formula  symmetry  case  theory  largest spin moment on one atom [μB]  energy relative to the parallel start [meV per Ni atom]  experimental value
NiMoO4  Cmcm  spins up-down-up-down  Hartree-Fock  1.870  -0.378  NiMoO4 (C2/m): ordered moment 1.45 μB (for Ni, 1.5 K, neutron powder diffraction)